{"compound": "ZrO2", "space_group": "P42/nmc", "method": "PET-OMAD-S (machine-learned potential)", "remark": "without LO-TO splitting", "top optical phonon [cm-1]": 632, "experimental value": "highest zone-centre phonon = 648 cm⁻¹ (tetragonal, powder, Raman spectroscopy)"}
{"compound": "Ag₅CuSn₆", "space_group": "P3̄m1", "method": "DFT-PBEsol", "remark": "without LO-TO splitting", "top optical phonon [cm-1]": 210}
{"compound": "Cu₄Ga₂O₇", "space_group": "P6₃/mmc", "method": "SevenNet-l3i5 (machine-learned potential)", "remark": "without LO-TO splitting", "top optical phonon [cm-1]": 618}
{"compound": "Y₂GaSn₂As", "space_group": "Amm2", "method": "PET-OMAD-S (machine-learned potential)", "remark": "without LO-TO splitting", "top optical phonon [cm-1]": 189}
{"compound": "LuAl₃O₆", "space_group": "R3", "method": "SevenNet-0 (machine-learned potential)", "remark": "without LO-TO splitting", "top optical phonon [cm-1]": 717}
{"compound": "Fe2CoPtB2", "space_group": "Fmm2", "method": "MACE-MPA-0 (machine-learned potential)", "remark": "without LO-TO splitting", "top optical phonon [cm-1]": 525}
{"compound": "TaNb₃N₄", "space_group": "Pmm2", "system": "(001) biaxial strain, ε = +1.5%", "method": "PET-OMat-S (machine-learned potential)", "remark": "without LO-TO splitting", "top optical phonon [cm-1]": 623}
{"compound": "AsPN₂I₄", "space_group": "Cm", "method": "PET-MAD-S 1.6+D3(BJ) (machine-learned potential)", "remark": "without LO-TO splitting", "top optical phonon [cm-1]": 1091}